First-principles data

FeSnF6 in R-3 by PET-OMat-S (machine-learned potential) -> volume 15 Å3/atom [expt.: volume = 14.09 Å³/atom (diffraction)]
MgTiIrGa in F-43m by DFT (LDA) -> volume 14 Å3/atom
AlPbP in R3m by DFT-HSE06 -> calculated E<sub>gap</sub> 0.0 eV
CaMgGe in P4/nmm by DFT-PBEsol -> softest optical mode frequency at q = 0 (negative if unstable) 106.6 cm⁻¹